First-principles data

When cobalt metagermanate (CoGeO<sub>3</sub>) (space group R32) (no spin) is calculated with rSCAN, the average DOS within approximately ±0.4 eV of the Fermi level is 0.739 states/eV per atom.
When Pt<sub>2</sub>NiPbO<sub>6</sub> (space group Cmmm) is calculated with LDA, the average DOS within approximately ±0.2 eV of the Fermi level is 0.531 states/eV per atom.
When Cu<sub>2</sub>Gd (space group Imma) (+3% biaxial strain in the (001) plane) is calculated with PBEsol, the length of lattice vector a is 4.407 Å, the unit cell dimension b is 6.958 Å, the cell length c is 6.978 Å, the density ρ is 8.826 g cm⁻³, the average nearest-neighbour interatomic distance is 2.618 Å and the minimum first-shell coordination distance d<sub>min</sub> of Cu is 2.456 Å. Measurements on Cu2Gd (orthorhombic, distorted AlB2-type, Imma) find a = 4.32, b = 6.858, c = 7.33 Å (diffraction, on the paper's own axes).
When SnZnCu<sub>2</sub>S<sub>2</sub>Se<sub>2</sub> (space group P1) (P1 order with 67% unlike pairs) is calculated with MS-B86bl (remark: doubtful: it includes the strain energy of another functional's geometry), the total energy with respect to the C2-ordered phase is -3.312 meV per atom.
When Al<sub>2</sub>ZnNi<sub>5</sub> (space group Cmmm) is calculated with PET-OMat-S (machine-learned potential), the enthalpy of formation is -0.46 eV/atom.
We ran PBEsol+DMFT on W2CrMn3 (space group R-3m) and found that its largest lasting magnetic moment of any d shell in the paramagnetic regime is 0.456 Bohr magnetons, its largest equal-time local magnetic moment of any d shell is 2.012 Bohr magnetons and its ratio of the quasiparticle effective mass to the band mass is 1.386.
When NbMo<sub>2</sub>Te<sub>6</sub> (space group C2/m) is calculated with rev-vdW-DF2, the density ρ is 7.465 g cm⁻³, the average nearest-neighbour interatomic distance is 2.732 Å, the length of lattice vector a is 17.55 Å, the unit cell dimension b is 3.550 Å, the cell length c is 8.212 Å and the conventional unit-cell parameter β is 114.0 °.
When InGaZnO4 (space group R3m) is calculated with PET-OMat-S (machine-learned potential), the mean atomic volume is 12.2 A^3/atom.
When RbCrS2 (space group C2/c) is calculated with r²SCANh, the magnetic moment per atom is 0.00 μB per atom.
We ran PET-OMAD-S (machine-learned potential) on Pb<sub>2</sub>HgMgP<sub>4</sub> (space group I-4) and found that its incompressibility is 54 GPa.
We ran LDA on phosphorus (P) (space group Pm-3m) and found that its mean atomic volume is 14.0 A^3/atom. Experimentally, P (Cmce) has a volume of 19.03 Å³/atom (293 K, diffraction).
We ran r²SCAN on AgAu3Bi4O8 (space group Imm2) and found that its hole effective mass m<sub>h</sub>* harmonically averaged over directions is 1.675 m0.